First-principles data

Compound  Symmetry  Case  Method  Remark  Volume per atom [Å^3/atom]  experiment
tetragonal magnesium titanium trioxide  P4mm, No. 99  under 10 GPa pressure  SCAN  -  11.1  MgTiO3 (R-3) at ambient pressure: volume = 10.26 Å³/atom (diffraction)
orthorhombic zirconium(IV) oxide  Pbca, No. 61  -  PBE  -  13.6  ZrO2 (P21/c): volume = 11.72 Å³/atom (diffraction)
monoclinic Co₂PdZrSi₄  Pm, No. 6  under 8 GPa pressure  PBEsol  -  12.9  -
hexagonal BeNaAs  P6₃/mmc, No. 194  -  revPBE  -  19.8  volume = 18.85 Å³/atom (diffraction)
LiAuSb  P4/nmm  -2% biaxial strain in the (100) plane  PBEsol  -  21.4  -
rhombohedral Al₄TeSe₂S  R3m, No. 160  -  LDA  -  24.8  -
hexagonal ordered Ta₀.₅Nb₀.₅P  P-6m2, No. 187  under 4 GPa pressure  PBE  -  15.7  -
Li2MnF5  C2/c  +2% uniaxial strain along [010]  PBEsol  not the ground state  10.6  unstrained Li2MnF5 (C2/c): volume = 10.62 Å³/atom (diffraction)
TiGeO4  P-421m  -  PBE  -  10.2  -
trigonal MoTaN₂  P-3m1, No. 164  -  PET-OMAD-S (machine-learned potential)  -  10.2  -
hexagonal yttrium sesquioxide  P-3m1, No. 164  -  PBEsol  -  13.3  Y2O3 (Ia-3): volume = 14.90 Å³/atom (295 K, diffraction)
orthorhombic RuSr₂O₂S₂  Imm2, No. 44  biaxial ε_∥ = +1%, (001) plane  PBEsol  -  18.0  -
orthorhombic ZnCdSSe  Pmc2₁, No. 26  -1.2% uniaxial deformation along [010]  Stillinger-Weber (force field)  -  23.6  -
rhombohedral ZrLaBr₂  R3m, No. 160  biaxial ε_∥ = +0.5%, (0001) plane  PBE+D3(BJ)  -  29.0  -
D03 triiron aluminide  -  -  PBE  -  11.8  -
trigonal CuNiCo₁₀  P3m1, No. 156  biaxial ε_∥ = -0.8%, (0001) plane  MACE-MPA-0 (machine-learned potential)  -  10.8  -